r2SCAN predicts that Al₅NbTaTi (space group P4/mmm) has a unit-cell parameter a of 3.946 Å, a c of 8.272 Å, a density of 5.886 g/cm3 and a mean NN distance of 2.790 Å.
PBEsol gives In₂Sr (space group P6₃/mmc) a unit-cell parameter a of 4.999 Å, a c of 7.938 Å, a density of 6.133 g/cm3 and a mean NN distance of 3.087 Å.
PBEsol gives Mo₂WTa (space group Fm3̄m) a unit-cell parameter a of 6.333 Å, a density of 14.56 g/cm3 and a mean NN distance of 2.742 Å.
PBEsol predicts that ceria (CeO₂) (space group Fm3̄m) has a unit-cell parameter a of 5.398 Å, a density of 7.269 g/cm3, a mean NN distance of 2.337 Å, a minimum first-shell distance around Ce of 2.337 Å and a maximum first-shell bond length around cerium of 2.337 Å. Experiment gives it a = 5.411 Å (fluorite, powder, after six TPR/OSC redox cycles, XRD) and a density of 7.13 g/cm³ (298 K).
PBEsol gives gamma-CuTi (space group P4/nmm) ((110)-plane biaxial strain: -2.4%) a unit-cell parameter a of 3.068 Å, a c of 5.695 Å, a density of 6.910 g/cm3, a mean NN distance of 2.505 Å, a minimum first-shell distance around Ti of 2.540 Å and a maximum first-shell bond length around titanium of 3.068 Å. Measurements on unstrained CuTi (θ-CuTi, P4/nmm) find a = 3.118, c = 5.921 Å. Measurements on unstrained CuTi (amorphous) find a density of 6.25 g/cm³.
r2SCAN predicts that soda niter (sodium nitrate) (2.5 GPa) has a unit-cell parameter a of 5.007 Å, a c of 15.60 Å, a density of 2.499 g/cm3, a mean NN distance of 1.467 Å, a minimum first-shell distance around Na of 2.310 Å and a maximum first-shell bond length around sodium of 2.310 Å. As measured, NaNO3 (soda niter (calcite type), R-3c) at ambient pressure has a = 5.07, c = 16.829 Å (298 K, X-ray diffraction). As measured, NaNO3 (soda nitre, R-3c) at ambient pressure has a density of 2.3 g/cm³.
PBEsol gives AuCu3-type Ga₃Sc ((111)-plane biaxial strain: -1.5%) a unit-cell parameter a of 4.028 Å, a density of 6.461 g/cm3, a mean NN distance of 2.822 Å, a minimum first-shell distance around Sc of 2.822 Å, a maximum first-shell bond length around scandium of 2.874 Å and a strain component in the direction normal to (111) of 1.213 %. When unstrained Ga3Sc (cubic AuCu3-type, Pm-3m) is measured, a = 4.092 Å (powder X-ray diffraction).
PBEsol gives cadmium diarsenide (space group I4₁22) (1.5 GPa) a unit-cell parameter a of 7.847 Å, a c of 4.657 Å, a density of 6.075 g/cm3, a mean NN distance of 2.520 Å, a minimum first-shell distance around Cd of 2.663 Å and a maximum first-shell bond length around cadmium of 2.663 Å. In the lab, CdAs2 (I4122) at ambient pressure shows a = 7.95, c = 4.67 Å (powder, X-ray diffraction). In the lab, CdAs2 (tetragonal, I4122) at ambient pressure shows a density of 5.88 g/cm³.
PBEsol predicts that Al₂TaTi (space group I4/mmm) has a unit-cell parameter a of 3.959 Å, a c of 8.150 Å, a density of 7.351 g/cm3 and a mean NN distance of 2.800 Å.
PBEsol gives sinoite (disilicon dinitride oxide) a unit-cell parameter a of 8.931 Å, a b-axis lattice constant of 5.521 Å, a c of 4.868 Å, a density of 2.773 g/cm3, a mean NN distance of 1.671 Å and a minimum first-shell distance around Si of 1.633 Å. Experimentally, it has a = 8.872, b = 5.492, c = 4.849 Å (diffraction, on the paper's own axes) and a density of 2.81 g/cm³ (orthorhombic, theoretical density).
r2SCAN gives Cu₂TaTi (space group P6̄m2) a unit-cell parameter a of 2.744 Å, a c of 9.067 Å, a density of 9.995 g/cm3 and a mean NN distance of 2.744 Å.
PBEsol gives sodium oxide (space group Fm3̄m) a unit-cell parameter a of 5.529 Å, a density of 2.435 g/cm3, a mean NN distance of 2.394 Å and an average distance from Na to its 4 nearest neighbors of 2.394 Å. In experiments on it, a = 5.55 Å (295 K) and the density is 2.39 g/cm³ (fluorite, X-ray).
PBEsol predicts that β-tin (space group I4₁/amd) has a unit-cell parameter a of 5.825 Å, a c of 3.167 Å, a density of 7.338 g/cm3, a mean NN distance of 3.018 Å and a minimum pair distance r_min around Sn sites of 3.018 Å. Measurements on Sn (I41/amd) find a = 5.831, c = 3.182 Å (βSn, in Ni-P-Sn multiphase sample, may dissolve Ni, XRD) and a density of 7.31 g/cm³ (white tin (tetragonal)).
PBEsol gives ordered Mg₀.₅Cd₀.₅S (space group P3m1) a unit-cell parameter a of 4.076 Å, a c of 6.578 Å, a density of 3.523 g/cm3, a mean NN distance of 2.469 Å, a minimum first-shell distance around Mg of 2.451 Å and a maximum first-shell bond length around magnesium of 2.460 Å.
PBEsol predicts that zinc telluride has a unit-cell parameter a of 6.071 Å, a density of 5.727 g/cm3, a mean NN distance of 2.629 Å and an average distance from Te to its 4 nearest neighbors of 2.629 Å. Experimentally, it has a = 6.1 Å (bulk) and a density of 5.65 g/cm³.
PBEsol predicts that ZnHgMgTe₃ (space group P3m1) has a unit-cell parameter a of 4.476 Å, a c of 11.04 Å, a density of 5.837 g/cm3 and a mean NN distance of 2.720 Å.
PBEsol gives B2 RuTi (space group Pm3̄m) a unit-cell parameter a of 3.044 Å, a density of 8.765 g/cm3, a mean NN distance of 2.637 Å and an average distance from Ti to its 8 nearest neighbors of 2.637 Å. When it is measured, a = 3.06 Å.
PBEsol predicts that α-Ti (space group P63/mmc) has a unit-cell parameter a of 2.902 Å, a c of 4.586 Å, a density of 4.753 g/cm3, a mean NN distance of 2.840 Å, a minimum first-shell distance around Ti of 2.840 Å and a maximum first-shell bond length around titanium of 2.902 Å. Experimentally, it has a = 2.95, c = 4.69 Å (hcp, 293 K, derived from rounded cell volume and c/a) and a density of 4.54 g/cm³ (α (hcp), 293 K).
PBEsol predicts that magnesium germanium nitride (space group R3m) ((0001)-plane biaxial strain: -1.2%) has a unit-cell parameter a of 3.161 Å, a c of 16.28 Å, a density of 4.419 g/cm3, a mean NN distance of 1.867 Å, a minimum first-shell distance around Ge of 1.755 Å and a maximum first-shell bond length around germanium of 1.978 Å. As measured, unstrained MgGeN2 (Pna21) has a density of 4.41 g/cm³ (X-ray density, X-ray powder diffraction).
PBEsol predicts that rhombohedral Sb (space group R-3m) (-1% biaxial strain in the (0001) plane) has a unit-cell parameter a of 4.277 Å, a c of 11.19 Å, a density of 6.843 g/cm3, a mean NN distance of 2.916 Å, a minimum first-shell distance around Sb of 2.916 Å and a maximum first-shell bond length around antimony of 2.916 Å. In experiments on unstrained Sb (A7, R-3m), a = 4.307, c = 11.273 Å (299 K). In experiments on unstrained Sb (hexagonal, R-3m), the density is 6.684 g/cm³ (298 K).
PBEsol predicts that antifluorite lithium telluride (1.5 GPa) has a unit-cell parameter a of 6.347 Å, a density of 3.675 g/cm3, a mean NN distance of 2.748 Å, a minimum first-shell distance around Te of 2.748 Å, a maximum first-shell bond length around tellurium of 2.748 Å and a ΔV/V0 of -4.857 %. Experiment gives Li2Te (antifluorite, Fm-3m) at ambient pressure a = 6.517 Å. Experiment gives Li2Te (fluorite, Fm-3m) at ambient pressure a density of 3.39 g/cm³ (X-ray).
PBEsol predicts that ordered Ta₀.₅Nb₀.₅C (space group P3̄m1) has a unit-cell parameter a of 3.111 Å, a c of 5.521 Å, a density of 10.69 g/cm3 and a mean NN distance of 2.258 Å.
PBEsol gives MgKP (space group P4/nmm) a unit-cell parameter a of 4.420 Å, a c of 7.529 Å, a density of 2.131 g/cm3, a mean NN distance of 2.877 Å and an average distance from P to its 4 nearest neighbors of 2.625 Å. Measurements on it find a = 4.446, c = 7.544 Å.
PBEsol predicts that ordered In₀.₅Ga₀.₅P (space group R3̄m) has a unit-cell parameter a of 3.728 Å, a c of 18.29 Å, a density of 5.576 g/cm3 and a mean NN distance of 2.599 Å.